According to SevenNet-0 (machine-learned potential), SnGe₃SeTe₃ (space group Cm) has a frequency of the lowest Γ-point optical mode (negative values denote imaginary frequencies) of 47.09 1/cm. According to PET-OMat-S (machine-learned potential), Nb2Ta3Ru3 (space group R-3m) (at 6 GPa) has a V/N of 16 Å³/atom. According to GFN1-xTB (tight binding), an ultrathin sheet of molybdenum diselenide (both in-plane lattice constants changed by -0.5%) has a computed band-gap energy of 1.4 eV. According to DFT-LDA, Ag₂AuSn (space group P3m1) ((0001) plane strained biaxially by +1%) (remark: doubtful) has an electronic density of states near the Fermi level (within about 0.2 eV) of 0.315 states/eV per atom. At the r²SCAN level, tantalum nitride (space group P6₃/mmc) (in the unit cell of HfN) shows an electronic density of states near the Fermi level (within about 0.2 eV) of 0.222 states/eV per atom. In the lab, KTa0.5Nb0.5O3 (alloy) shows a band gap of 3.6 eV. According to DFT-LDA, K2TaNbO6 (space group R3m) has a computed band-gap energy of 1.8 eV. At the r²SCAN level, ordered Sc₀.₅In₀.₅N (space group R3̄m) shows an electron effective mass of 0.74 m_e. Experimentally, unstrained RbAu (Pm-3m) has a volume of 34.41 Å³/atom (293 K, diffraction). At the GGA-PBE level, rubidium auride (space group Pm3̄m) ((001) plane strained biaxially by -3%) shows a V/N of 36 Å³/atom. At the GGA-PBE level, RbCaInP₂ (space group P4̄m2) ((001) plane strained biaxially by -1.2%) shows a V/N of 35 Å³/atom. According to GGA-PBEsol, CdMgSSe (space group P3m1) (+1.5% biaxial strain in the (11-20) plane, other dimensions held) has a reciprocal of the direction-averaged inverse hole effective mass of 0.399 m_e, a strain energy of 4.053 meV atom⁻¹ and a mean biaxial stress (tension positive) of 1.687 GPa. According to CHGNet 0.3.0+D3(BJ) (machine-learned potential), LiC (space group Immm) (-1.2% biaxial strain in the (001) plane) has a strain energy of 1.083 meV atom⁻¹ and a mean biaxial stress (tension positive) of -1.091 GPa. Experiment gives unstrained CsCl (Pm-3m) a band gap of 8.3 eV. According to GGA-PBEsol, rock-salt CsCl (space group Fm-3m) (-1% uniaxial strain along [110]) has a computed band-gap energy of 4.9 eV. At the LAK level, WSiC2 (space group P63mc) (-1.5% uniaxial strain along [0001]) shows an electronic density of states near the Fermi level (within about 0.2 eV) of 0.427 states/eV per atom. According to GFN1-xTB (tight binding), WMoSSe3 (space group P3m1) (+2% uniaxial strain along [11-20]) has a reciprocal of the direction-averaged inverse hole effective mass of 0.674 m_e, a strain energy of 3.385 meV atom⁻¹ and an axial stress under uniaxial loading (tensile positive) of 2.825 GPa. In experiments on unstrained Fe0.5Ni0.5 (alloy, Fm-3m), the saturation moment per atom is 1.56 μB (single crystal, 300 K, disordered, volume magnetization). At the PW91 level, tetrataenite (NiFe) (+1% (001) biaxial strain, out-of-plane dimension fixed) shows a net magnetic moment μ of 1.6 μB/atom. At the PET-OMAD-S+D3(BJ) (machine-learned potential) level, Ba₂ZrPbO₆ (space group P4/mmm) ((001) plane strained biaxially by -1.5%) shows a V/N of 15 Å³/atom. At the PBE+U level, MnWP₂O₈ (space group P2₁/m) shows a V/N of 13 Å³/atom. At the PBE+U level, As2FeGaO6 (space group R3) (on the lattice of Sb2FeGaO6) shows a net magnetic moment μ of 0.5 μB/atom. At the r²SCAN level, ThRh₂ (space group P6₃/mmc) (under 3 GPa) shows a volume strain εV of -1.841 %. According to GGA-PBE, ZrNb₅CN₅ (space group P3m1) (under 8 GPa) has an electronic density of states near the Fermi level (within about 0.4 eV) of 0.398 states/eV per atom. According to GGA-PBE, GeSiO4 (space group P1) (P1 order with 50% unlike pairs) has a formation enthalpy of -2.2 eV per atom. Measurements on GeO2 (P42/mnm) find a volume of 9.26 Å³/atom (diffraction). At the GGA-PBE level, germanium dioxide (space group P4₃2₁2) shows a V/N of 16 Å³/atom. At the GGA-PBEsol level, CsCl-type MnPd ((001) plane strained biaxially by +1.5%) shows a net magnetic moment μ of 0.0 μB/atom. At the GGA-PBEsol level, Sc₅InN₆ (space group P2/m) ((001) plane strained biaxially by +1.6%) shows an electron effective mass of 0.26 m_e.